Calculated properties

monoclinic MgZn₂S₃ (Cc)
functional: GLLB-SC
calculated E_g (direct): 4.620 eV

triclinic SnGe₃Si₁₂ (P1), neutral Cu at an interstitial site (Cuᵢ), 32-site supercell
functional: PBEsol
maximum atomic displacement in the host lattice: 0.059 Å

Pt3In7 (Im-3m), neutral Pt-on-In antisite (7-fold site), 40-atom cell, In-rich
functional: PET-MAD-S 1.6 (machine-learned potential)
formation energy E_f: 2.41 eV

orthorhombic Ba₂SnTiO₆ (Amm2)
functional: HSEsol
calculated largest energy gap near the Fermi level: 3.838 eV
calculated HOMO-LUMO gap: 3.838 eV

InSc4GaN6 (Cmmm)
functional: HSEsol
calculated bandgap: 1.44 eV

trigonal WMoSe₂Te₂ (P3m1), neutral W vacancy (VW) (site 1 of 2), 36-atom supercell, referenced to the pure elements
functional: SevenNet-0 (machine-learned potential)
remark: doubtful: it includes the strain energy of another functional's geometry
formation energy E_f: 1.47 eV

monoclinic VSn₂PtS₈ (P2)
functional: PBE+D3(BJ)
a: 5.396 Å
lattice parameter b: 7.187 Å
c-axis length: 6.206 Å
mass density: 5.108 g cm⁻³
angle β between the conventional lattice vectors a and c: 91.87 deg

fcc cobalt, (001)-oriented surface, 14.0 Å slab
functional: vdW-DF-cx
work function Φ: 4.46 eV
measured: Co (fcc, Fm-3m): work function = 5 eV

Sc2Ge2S5 (P-3m1)
functional: GLLB-SC
electron effective mass m*: 0.41 m₀

pyrite-type zinc diselenide, neutral antisite Se on the Zn sublattice (SeZn), Zn-rich limit, 24-atom supercell
functional: vdW-DF
formation energy E_f: 3.77 eV

orthorhombic Cr₂TaNbO₈ (C222)
functional: PBE
formation enthalpy: -2.41 eV per atom

orthorhombic Sn₂SSe (Pmn2₁)
functional: PBE
a: 4.103 Å
lattice parameter b: 11.58 Å
c-axis length: 4.525 Å
mass density: 5.384 g cm⁻³
average distance from each atom to its closest neighbor: 2.717 Å
closest atom–atom distance: 2.644 Å

GeSb2Te4, neutral Sb vacancy (site 2 of 2) in a sheet, 28-atom cell
functional: PBE
remark: doubtful
work function Φ: 5.16 eV

cubic CsK₃Br₄ (Im3̄m), Cl on the Br site (ClBr), 1 of 16 replaced
functional: PBE
substitution energy E_sub: -0.24 eV

triclinic In₃GaP₄ (P1), Ti on the In site (TiIn) (site 3 of 3), 1 of 12 replaced
functional: r2SCAN
total magnetization of the cell: 1 μB
largest atomic spin magnetic moment: 0.708 μB

tetragonal Nb₂HfO₆ (P4₂/mnm), (001)-oriented surface, 9.0 Å slab
functional: HSE06
remark: doubtful: the cells may differ in a second way, such as a distortion that only some of them made, so their differences needn't come from the stated change
ionization potential: 5.25 eV

tetragonal lanthanum aluminate (LaAlO₃) (I4/mcm), neutral antisite La on the Al sublattice (LaAl), 40-atom supercell, referenced to the pure elements
functional: PBE
formation energy E_f: 5.07 eV

orthorhombic silver indium sulfide, (010)-oriented surface, 8.2 Å slab
functional: HSE06@PBE
calculated E_g (direct): 2.322 eV
measured: bulk AgInS2 (Pna21): band gap = 1.98 eV (300 K, polarized electroreflectance)

monoclinic Zr₂As₃P (Pm), Hf on the Zr site (HfZr) (site 4 of 4), 12.5% Hf doping
functional: PBE
average DOS within approximately ±0.4 eV of the Fermi level: 0.180 states/eV per atom

TiMo2Si6 (C222), neutral Ti vacancy, 36-atom cell
functional: optB88-vdW
average DOS within approximately ±0.4 eV of the Fermi level: 0.298 states/eV per atom

Sc2InGaO6 (P-3m1), neutral Ga-on-Sc antisite, 30-atom cell
functional: PBE0
calculated largest energy gap near the Fermi level: 4.462 eV
calculated HOMO-LUMO gap: 4.462 eV

WMoRu6 (Amm2), under -4.5% of biaxial strain in the (11-20) plane
functional: PBE
a: 4.164 Å
lattice parameter b: 5.758 Å
c-axis length: 9.095 Å

trigonal lanthanum yttrium oxide (LaYO₃) (P3m1), neutral Y vacancy (VY), 30-site supercell
functional: PBEsol
average outward displacement of the defect's nearest neighbors: 0.233 Å
maximum atomic displacement in the host lattice: 0.752 Å

monoclinic TaNbW₂Te₈ (Pm)
functional: PBEsol
average DOS within approximately ±0.4 eV of the Fermi level: 0.373 states/eV per atom
enthalpy of mixing ΔH_mix from the Pmn21 end members NbWTe₄ and TaWTe₄: 0.025 meV/atom

orthorhombic Hf₃Si₃P₈ (Imm2), neutral P vacancy (VP) (site 2 of 4), 28-site supercell
functional: PBEsol
average DOS within approximately ±0.4 eV of the Fermi level: 0.349 states/eV per atom

ScGa3Al2N6 (Cm)
functional: LDA
calculated largest energy gap near the Fermi level: 2.756 eV
calculated HOMO-LUMO gap: 2.756 eV

trigonal Li₅In₄ (P3̄m1), Cd on the In site (CdIn) (next to 3 In and 11 Li), 1 of 16 replaced
functional: vdW-DF
average DOS within approximately ±0.4 eV of the Fermi level: 0.186 states/eV per atom

trigonal GeC₄Si₃ (P3m1)
functional: GFN1-xTB (tight binding)
calculated bandgap: 1.50 eV

chalcopyrite beryllium silicon nitride, (110)-oriented surface, 5.8 Å slab
functional: PBE
E_vac − E_CBM: 3.28 eV

orthorhombic Ga₄ScAl₃P₈ (Fmm2)
functional: PBEsol
formation enthalpy: -0.50 eV per atom

monoclinic Sc₃GaIn₂N₆ (Pm)
functional: PBEsol
remark: doubtful: the cell and its end members may not have kept one structure
enthalpy of mixing ΔH_mix from the P21/m end members Sc₂InN₃ and Ga₂InN₃: 31.04 meV/atom

orthorhombic InGaAs₂ (Amm2), neutral antisite Ga on the In sublattice (GaIn) (site 3 of 3), 32-atom supercell, referenced to the pure elements
functional: PBE
formation energy E_f: -0.18 eV